crystal; symmetry; method; cell volume per atom [Å^3/atom]; measured
MgIr2; P63/mmc; PBEsol; 16.0; volume = 16.17 Å³/atom (diffraction)
MgSc₂Hf; P4/mmm, No. 123; r2SCAN; 23.4; -